Computed values

Crystal, Space group, Case, Method, Remark, Result, experiment
Mo3AlC2 MAX phase, -, on the lattice of Ta3AlC2, DFT (PBEsol), -, calculated electronic band gap 0.0 eV, -
PdPt5GeSi5, Pm, -, MACE-MPA-0 (machine-learned potential), -, mean atomic volume 15 A^3/atom, -
Zr3Si3N8, R3, -, HSE06@PBE, -, calculated electronic band gap 3.9 eV, -
KNbH3, Pm-3m, -2% biaxial strain in the (111) plane, PET-OMAD-S (machine-learned potential), -, lowest Γ-point phonon frequency excluding acoustic modes (imaginary reported as negative) 71.97 cm⁻¹, -
ordered Ge0.25Si0.75, Pm, -, hybrid DFT (HSE06), -, calculated electronic band gap 1.1 eV, -
K2BiPb3, R-3m, -, revPBE, doubtful, electronic density of states near the Fermi level (within about 0.2 eV) 0.496 states/eV per atom, -
ordered Hf0.5Zr0.5Cl4, P2, -0.75% biaxial strain in the (001) plane, PET-OMAD-S+D3(BJ) (machine-learned potential), -, mean atomic volume 25 A^3/atom, -
Pd3Sn, P-6m2, -1.2% biaxial strain in the (0001) plane, DFT (LDA), -, mean atomic volume 16 A^3/atom, unstrained Pd3Sn (Pm-3m): volume 15.61 Å³/atom (diffraction)
ordered Ge0.75Si0.25, P-6m2, +1% uniaxial strain along [0001], Tersoff (force field), -, strain energy 1.094 meV atom⁻¹; uniaxial tensile stress (negative in compression) 1.579 GPa, -
MgF2, Pnma, -, hybrid DFT (HSE06), -, calculated electronic band gap 8.3 eV, MgF2 (P42/mnm): band gap 12.4 eV (reflectance)
YHfFe4, F-43m, -, DFT (PBEsol), -, magnetic moment 1.0 μB per atom, -
Ag3Cu2NiSn2, R3m, -, DFT (LDA), -, ΔH_f 0.1 eV atom⁻¹, -
K3As, P6_3/mmc, on the lattice of K3P, DFT (LDA), -, modulus of rigidity (Hill average) 10.79 GPa; polycrystalline Young's modulus (Hill) 28.07 GPa; elastic constant C11 43.11 GPa; elastic constant C12 20.61 GPa; elastic constant C13 8.86 GPa; elastic constant C33 48.53 GPa, -
cubic perovskite CsHgF3, -, -1.2% biaxial strain in the (001) plane, DFT (PBEsol), without LO-TO splitting, highest-frequency Γ mode without LO–TO splitting 392 cm⁻¹, -
Al3PAsSb, P3m1, -, DFT (r2SCAN), -, ΔH_f -0.5 eV atom⁻¹, -
ordered Mg0.5Zn0.5Sn2O5, Amm2, "+2% biaxial strain in the (001) plane, other dimensions held", DFT (PBEsol), doubtful, hole conductivity effective mass (directional harmonic mean) 1.657 mₑ, -
cubic YSn3, -, -3.6% uniaxial strain along [111], DFT (PBEsol), -, mean atomic volume 25 A^3/atom, -
Pd2HgSe3, P-3m1, -, DFT (PBE), -, ΔH_f -0.3 eV atom⁻¹, -
KScF4, I-4m2, -, DFT (LDA), -, hole conductivity effective mass (directional harmonic mean) 3.463 mₑ, -
SbBiSe2Te, R3m, -, r²SCAN+D3(BJ), -, hole conductivity effective mass (directional harmonic mean) 0.374 mₑ; modulus of rigidity (Hill average) 20.55 GPa; polycrystalline Young's modulus (Hill) 51.09 GPa; elastic constant C11 83.02 GPa; elastic constant C12 22.95 GPa, -
Mg2CdIn2SiO8, Cm, -0.8% biaxial strain in the (001) plane, DFT (r2SCAN), -, electron effective mass m* 0.30 mₑ, -
Ta3PbS6, P6_3/mcm, -, DFT (PBEsol), -, electronic density of states near the Fermi level (within about 0.4 eV) 0.262 states/eV per atom, -
MoSnSSe3, -, 2D form, hybrid DFT (HSE06), -, calculated electronic band gap 0.0 eV, -
CoZn, P-6m2, +1.5% biaxial strain in the (0001) plane, WC, -, electronic density of states near the Fermi level (within about 0.2 eV) 1.143 states/eV per atom; average Fermi velocity 2.554 10⁵ m/s; spin polarisation near the Fermi level -61.70 %; maximum atom-resolved spin moment 1.337 Bohr magnetons, -